DFT results

Q: What does r²SCAN+rVV10 give for titanium trisulphide [P2$_1$/m] (spin-unpolarized)?
A: The volume per atom is 18.6 Å³/atom.
Experimentally, TiS3 (P21/m) has a volume of 18.12 Å³/atom (293 K, diffraction).

Q: What does DFT (r2SCAN) give for TaNiP [Pnma]?
A: The volume per atom is 12.7 Å³/atom.

Q: What does DFT (r2SCAN) give for ordered CaTe$_{0.2}$S$_{0.8}$ [I4/mmm]?
A: The volume per atom is 25.1 Å³/atom.

Task: estimate the r²SCAN+rVV10 result for tetragonal Cs₂HgSnTe₄ [I4̄2m, #121].
Answer: volume per atom 38.8 Å³/atom

Task: estimate the r²SCAN+rVV10 result for Bi$_7$CuSb$_{24}$Se$_{48}$ [Cm].
Answer: volume per atom 28.3 Å³/atom

Q: What does DFT-PBEsol give for Zr$_4$TlC$_3$ [P6$_3$/mmc]?
A: The volume per atom is 15.4 Å³/atom.

Q: What does r²SCAN+rVV10 give for BaSiTeO$_6$ [P312]?
A: The volume per atom is 13.8 Å³/atom.

Task: estimate the optB86b-vdW result for CuSbTe [C2/m].
Answer: volume per atom 27.6 Å³/atom

Task: estimate the r²SCAN+U result for In$_7$GeV$_8$O$_{28}$ [P1].
Answer: volume per atom 13.2 Å³/atom

Q: What does DFT (r2SCAN) give for Lu$_2$MgS$_4$ thiospinel?
A: The volume per atom is 23.4 Å³/atom.
Measurements on Lu2MgS4 (Fd-3m) find a volume of 23.44 Å³/atom (diffraction).

Task: estimate the rev-vdW-DF2 result for tetradymite-type Sb$_2$Te$_2$Se.
Answer: volume per atom 31.0 Å³/atom
In experiments on it, the volume is 30.32 Å³/atom (302 K, diffraction).

Q: What does DFT (r2SCAN) give for Co$_{23}$Rh$_{24}$InAs$_{24}$ [Pm]?
A: The volume per atom is 13.1 Å³/atom.

Task: estimate the r²SCAN+rVV10 result for hexagonal cadmium(II) selenide.
Answer: volume per atom 28.4 Å³/atom
Experiment gives it a volume of 28.05 Å³/atom (diffraction).

Task: estimate the r²SCAN+rVV10 result for Zn(C$_4$H$_6$N$_2$)(HPO$_3$) [P2$_1$/c].
Answer: volume per atom 10.5 Å³/atom

Task: estimate the r²SCAN+rVV10 result for Hf6RuMo11O48 [Cm].
Answer: volume per atom 15.0 Å³/atom

Task: estimate the DFT (r2SCAN) result for Y$_3$Co [Pnma].
Answer: volume per atom 26.4 Å³/atom

Q: What does r²SCAN+U give for lithium cobalt(II) phosphate [Cc]?
A: The volume per atom is 12.0 Å³/atom.
Experimentally, LiCoPO4 (Pnma) has a volume of 10.15 Å³/atom (298 K, diffraction).

Q: What does r²SCAN+rVV10 give for Bi3AlS6 [P21/m]?
A: The volume per atom is 24.5 Å³/atom.

Task: estimate the DFT (r2SCAN) result for K$_3$BaPt$_8$ [R3m].
Answer: volume per atom 19.9 Å³/atom

Q: What does DFT (r2SCAN) give for LuThIr$_4$ [F$\bar{4}$3m]?
A: The volume per atom is 18.2 Å³/atom.

Task: estimate the DFT (r2SCAN) result for orthorhombic CuMgO₂ [Cmme, #67].
Answer: volume per atom 9.4 Å³/atom

Task: estimate the DFT (r2SCAN) result for PbNi$_2$F$_9$ [P321].
Answer: volume per atom 12.7 Å³/atom

Task: estimate the r²SCANh result for Cu16SnSi7Se16S8 [Pm].
Answer: volume per atom 19.8 Å³/atom

Task: estimate the hybrid DFT (HSE06) result for Ba3Ca2Si2N6 [C2/c].
Answer: volume per atom 17.1 Å³/atom